Simulation summary

r²SCAN+D3(BJ) gives RuCa2H6 (Fm-3m) a formation energy of -0.74 eV/atom.
GGA-PBEsol gives TiSe (P63/mmc) a volume of 16.5 Å³/atom. When TiSe (P63/mmc) is measured, the volume is 17.06 Å³/atom (diffraction).